Simulation summary

Q: What does r2SCAN meta-GGA give for GaB2P3 (Imm2, #44)?
A: The volume per atom is 14 Å³ per atom.

Task: estimate the GW (G0W0@PBEsol) result for BaMgSe2 (Cmcm) (on the lattice of BaMgS2).
Answer: theoretical Eg 2.8 eV

Q: What does PET-OMat-S+D3(BJ) (machine-learned potential) give for Sn2PtS4Se2 (C2/m, #12) (-1% biaxial strain in the (100) plane) (remark: without LO-TO splitting)?
A: The maximum zone-center phonon frequency (no LO-TO splitting) is 329 1/cm.

Task: estimate the MACE-MPA-0 (machine-learned potential) result for PbCO2Cl (C2/m, #12) (-2% biaxial strain in the (010) plane).
Answer: energy relative to the unstrained structure 1.762 meV atom⁻¹ and mean in-plane normal stress in the tension-positive convention -0.919 GPa

Q: What does SevenNet-0 (machine-learned potential) give for LiCa4B3N6 (Im-3m, #229)?
A: The lowest optical-branch frequency at the BZ center (negative for an imaginary mode) is 110.0 1/cm.

Q: What does HSE03 give for CaNi (P6_3/mmc, #194) (remark: without LO-TO splitting)?
A: The maximum zone-center phonon frequency (no LO-TO splitting) is 262 1/cm.

Q: What does DFT (PBEsol) give for CsRbLiRhBr6 (P3m1, #156) (+1.5% biaxial strain in the (11-20) plane)?
A: The energy relative to the unstrained structure is 1.030 meV atom⁻¹ and the mean in-plane normal stress in the tension-positive convention is 0.355 GPa.

Q: What does DD-RSH-CAM give for zircon-type ScVO4 (I4_1/amd, #141)?
A: The theoretical direct gap Eg,dir is 5.571 eV.
In experiments on ScVO4 (I41/amd), the optical gap is 3.49 eV (77 K, lowest band of the luminescence excitation spectrum).

Q: What does DFT (PBEsol) give for ordered Rb0.5K1.5S (P-4m2, #115)?
A: The ΔEf is -1.1 eV/atom.

Task: estimate the r2SCAN meta-GGA result for TaCo2Al (Fm-3m) (-2.25% uniaxial strain along [110], other dimensions held).
Answer: net spin moment 0.5 μB/atom
In experiments on unstrained TaCo2Al (Fm-3m), the saturation moment per atom is 0.375 μB.

Task: estimate the HSE06 hybrid DFT result for MoCu3Al2 (P4/mmm, #123) (remark: without LO-TO splitting).
Answer: maximum zone-center phonon frequency (no LO-TO splitting) 288 1/cm

Task: estimate the SevenNet-0 (machine-learned potential) result for TaPtAl (F-43m, #216) (-3.6% uniaxial strain along [110]).
Answer: volume per atom 19 Å³ per atom

Q: What does SevenNet-l3i5 (machine-learned potential) give for BaO2 (Cmcm, #63) (-3.6% uniaxial strain along [010], other dimensions held)?
A: The energy relative to the unstrained structure is 2.614 meV atom⁻¹ and the uniaxial stress (tension positive) is -1.066 GPa.

Q: What does DFT-LDA give for YScCuNi (F-43m, #216) (on the lattice of YScIrNi)?
A: The D(E) averaged from about 0.2 eV below to about 0.2 eV above EF is 0.717 states/eV per atom, the mean carrier speed at the Fermi energy is 4.522 10⁵ m/s and the max. atomic spin moment ms is 0.000 μ_B.

Task: estimate the DFT (PBEsol) result for ordered Mg0.8Zn0.2O (R-3m, #166).
Answer: n_avg (long-wavelength limit, mean over directions) 1.868 and ne − no -0.017

Q: What does GW (G0W0@r2SCAN) give for LiYPdPb (F-43m, #216) (on the lattice of LiYPdSn)?
A: The theoretical Eg is 0.6 eV.